{"compound": "ordered Zr₀.₅Hf₀.₅O₂", "space_group": "P4̄m2", "system": "under biaxial strain of -2% in the (001) plane", "method": "SCAN", "computed smallest direct gap [eV]": 5.040}
{"compound": "ordered HgS₀.₅Te₀.₅", "space_group": "P4̄m2", "method": "PBEsol0", "computed smallest direct gap [eV]": 0.571}
{"compound": "Cu2O", "space_group": "Pn-3m", "system": "+2.4% biaxial strain in the (001) plane, other dimensions held", "experimental value": "unstrained Cu2O (Pn-3m): band gap = 2.1 eV (298 K)", "method": "r2SCAN meta-GGA", "computed smallest direct gap [eV]": 0.628}
{"compound": "PtNiCu₂", "space_group": "C2/m", "method": "SevenNet-0 (machine-learned potential)", "remark": "without LO-TO splitting", "ω_max(Γ) [cm^-1]": 252}
{"compound": "BP", "space_group": "P6₃/mmc", "experimental value": "BP (F-43m): volume = 11.68 Å³/atom (diffraction)", "method": "PET-OMat-S (machine-learned potential)", "average volume per atom [Å³ per atom]": 10}
{"compound": "HfGeSi₂O₈", "space_group": "Imm2", "system": "under biaxial strain of +1% in the (001) plane", "method": "GGA-PBEsol", "a [Å]": 6.228, "length of lattice vector b [Å]": 6.459, "lattice constant c [Å]": 5.773, "ρ [g/cm³]": 6.224, "average nearest-neighbor distance [Å]": 1.816, "shortest Si–neighbor distance in the first coordination shell [Å]": 1.754}
{"compound": "ordered AlP₀.₅As₀.₅", "space_group": "P3m1", "system": "under biaxial strain of +1.2% in the (0001) plane", "method": "GW (G₀W₀@LDA)", "computed energy gap [eV]": 2.1}
{"compound": "ordered Hf₀.₄Zr₀.₆O₂", "space_group": "I4/mmm", "system": "under biaxial strain of +1% in the (001) plane", "method": "GGA-PBEsol", "(001) out-of-plane strain [%]": -0.370}
{"compound": "WMoIrPt", "space_group": "Pmm2", "system": "-1% uniaxial deformation along [001]", "method": "SCAN", "average volume per atom [Å³ per atom]": 14}
{"compound": "LaY₅O₉", "space_group": "Cm", "system": "under biaxial strain of +0.8% in the (001) plane", "method": "HSE06@PBE", "computed energy gap [eV]": 5.6}
{"compound": "K2NaAlF6", "space_group": "Fm-3m", "system": "-0.75% biaxial strain in the (111) plane", "method": "GGA-PBE", "computed smallest direct gap [eV]": 6.907}
{"compound": "HfZrSe₂Te₂", "space_group": "P2/m", "system": "+1.2% uniaxial deformation along [001]", "method": "DFT-LDA", "D(E) averaged from about 0.2 eV below to about 0.2 eV above E_F [states/eV per atom]": 0.150}
{"compound": "AlSb", "space_group": "Cmcm", "method": "revTPSS", "D(E) averaged from about 0.2 eV below to about 0.2 eV above E_F [states/eV per atom]": 0.310, "total energy per atom referenced to the zinc-blende (B3) structure [meV atom⁻¹]": 97.41}
{"compound": "SrCeAlO₄", "space_group": "I4mm", "method": "mBJ", "total magnetic moment per atom [μ_B/atom]": 0.1}
{"compound": "ordered Cd₀.₂Zn₀.₈Te", "space_group": "I4̄m2", "system": "under biaxial strain of +1% in the (001) plane", "method": "MACE-MPA-0 (machine-learned potential)", "strain energy per atom [meV atom⁻¹]": 0.927, "average in-plane stress (tensile positive) [GPa]": 0.471}
{"compound": "Cu₂ZnSnS₄", "space_group": "I4̄2m", "system": "+0.5% uniaxial deformation along [001]", "method": "GGA-PBE", "computed energy gap [eV]": 0.0}
{"compound": "Pt₂LiZn", "space_group": "P4/mmm", "method": "r2SCAN meta-GGA", "formation energy [eV/atom]": -0.6}
{"compound": "AlB₂As₃", "space_group": "P3̄m1", "method": "r2SCAN+D3(BJ)", "average volume per atom [Å³ per atom]": 17}
{"compound": "Ca₂HfSnO₆", "space_group": "I4mm", "system": "at p = 6 GPa", "method": "DFT-LDA", "average volume per atom [Å³ per atom]": 13}
{"compound": "InGaAlP₃", "space_group": "P3m1", "system": "under biaxial strain of -3% in the (0001) plane", "method": "HSE06@PBE", "computed energy gap [eV]": 1.7}
{"compound": "InSbSeTe2", "system": "sheet", "method": "PBE+D3(BJ)", "computed smallest direct gap [eV]": 0.713}
{"compound": "MnAu", "space_group": "Pm3̄m", "system": "same cell size and shape as MnZn", "experimental value": "unstrained MnAu (CsCl type, tetragonally distorted at room temperature, P4/mmm): ordered moment = 4.6 μB (for Mn, extrapolated to 0 K)", "method": "GGA-PBE", "D(E) averaged from about 0.4 eV below to about 0.4 eV above E_F [states/eV per atom]": 0.595, "frequency of the highest optical mode at Γ in the computed cell [cm^-1]": 254.6, "largest local spin magnetic moment μ_spin [μB]": 3.522}
{"compound": "AuAgIn", "space_group": "P6₃/mmc", "system": "same cell size and shape as AuNiIn", "method": "GGA-PBEsol", "D(E) averaged from about 0.2 eV below to about 0.2 eV above E_F [states/eV per atom]": 0.162}
{"compound": "K₂Se₃", "space_group": "Cmc2₁", "method": "DFT-LDA", "computed energy gap [eV]": 0.6}
{"compound": "MoRu₃", "space_group": "P6̄m2", "method": "r2SCAN meta-GGA", "D(E) averaged from about 0.2 eV below to about 0.2 eV above E_F [states/eV per atom]": 0.919, "average electron speed at the Fermi level [10⁵ m/s]": 4.909}
{"compound": "MoPN3", "space_group": "Amm2", "method": "DFT-LDA", "remark": "doubtful", "D(E) averaged from about 0.2 eV below to about 0.2 eV above E_F [states/eV per atom]": 0.185}
{"compound": "NaLuS₂", "space_group": "R3̄m", "system": "+1.5% uniaxial deformation along [11̄00]", "method": "TASK", "computed smallest direct gap [eV]": 4.538}
{"compound": "K₂MnO₃", "space_group": "Cmcm", "method": "PBE+U", "a [Å]": 10.07, "length of lattice vector b [Å]": 6.944, "lattice constant c [Å]": 5.479}
{"compound": "Ge₅SSe₂Te₂", "space_group": "P1", "method": "r2SCAN meta-GGA", "hole effective mass (harmonic mean over directions) [m_e]": 0.501, "energy measured from that of the Cm ordering with an unlike-pair fraction of 0% [meV atom⁻¹]": -2.146}
{"compound": "Ba₂ZrPbO₆", "space_group": "I4/m", "method": "GGA-PBEsol", "lowest ω_opt(Γ) (< 0 if imaginary) [cm^-1]": 16.55, "mean high-frequency relative permittivity": 5.288, "static refractive index n(0) averaged over directions": 2.300, "Δn (n_e − n_o)": 0.025}
{"compound": "CLYC (Cs₂LiYCl₆)", "experimental value": "volume = 28.82 Å³/atom (diffraction)", "method": "GGA-PBEsol", "average volume per atom [Å³ per atom]": 28}
{"compound": "CoFeN₂", "space_group": "P4̄m2", "method": "PET-OMat-S (machine-learned potential)", "remark": "without LO-TO splitting", "ω_max(Γ) [cm^-1]": 611}